Computed values

r²SCAN run on SrPt2Si (P6222) finished: bulk modulus B = 120 GPa
r²SCAN+U run on Mg30MnTiO32 (#123) finished: bulk modulus B = 166 GPa
r²SCAN run on FePd5 (#65) finished: bulk modulus B = 185 GPa
r²SCAN run on Ga2SnF8 (#164) finished: bulk modulus B = 70 GPa
r²SCAN run on Sc10Ga3Ge3 (#189) finished: bulk modulus B = 83 GPa
r²SCAN run on Ba2Zn3 (#71) finished: bulk modulus B = 27 GPa
r²SCAN run on ScTi3As2 (#107) finished: bulk modulus B = 124 GPa
r²SCAN run on MgWRh2 (#123) finished: bulk modulus B = 180 GPa
r²SCAN run on LaPt4Zn6 (#187) finished: bulk modulus B = 134 GPa
r²SCAN+rVV10 run on La5BiS4 (#139) finished: bulk modulus B = 75 GPa
r²SCAN run on V2Co3Ga3 (#71) finished: bulk modulus B = 162 GPa
r²SCAN run on YVFe11 (Imm2) finished: bulk modulus B = 144 GPa
r²SCAN+rVV10 run on ZrTaSe4 (#12) finished: bulk modulus B = 39 GPa
r²SCAN run on α′-gallium sesquisulfide (#9) finished: bulk modulus B = 40 GPa [experiment: bulk modulus = 49 GPa (powder, high-pressure X-ray diffraction data of Lai et al.)]
r²SCAN run on BaIn2 (#194) finished: bulk modulus B = 34 GPa
r²SCAN run on GaRhO3 (#148) finished: bulk modulus B = 236 GPa
r²SCAN run on Sc6Rh5Ag (#71) finished: bulk modulus B = 137 GPa
r²SCAN+U run on CoGa2GeO6 (C2/c) finished: bulk modulus B = 187 GPa
r²SCAN+rVV10 run on La3Bi2Sb (#71) finished: bulk modulus B = 54 GPa
r²SCAN run on Ho2Cr2C3 (#12) finished: bulk modulus B = 160 GPa
r²SCAN+rVV10 run on TlSmP2Se6 (#4) finished: bulk modulus B = 29 GPa
r²SCAN run on EuNi2Ge2 (#139) finished: bulk modulus B = 95 GPa
r²SCAN run on Ba2Au3Al4Sn (#115) finished: bulk modulus B = 69 GPa
r²SCAN run on Sr3LaCu4O8 (#26) finished: bulk modulus B = 114 GPa
r²SCAN run on Fe3Ir2 (#12) finished: bulk modulus B = 223 GPa
r²SCAN run on Mg3Rh8B6 (Fmmm) finished: bulk modulus B = 181 GPa
r²SCAN run on Y12Co6Cu (Im-3) finished: bulk modulus B = 50 GPa
r²SCAN run on CaFeCoB2 (#119) finished: bulk modulus B = 103 GPa
r²SCAN+rVV10 run on Cd2TeSe (#156) finished: bulk modulus B = 47 GPa
r²SCAN+rVV10 run on C12H11NO3 (#2) finished: bulk modulus B = 12 GPa
r²SCAN+rVV10 run on C12H12O2 (#14) finished: bulk modulus B = 13 GPa
r²SCAN run on La2TaIr3 (#166) finished: bulk modulus B = 161 GPa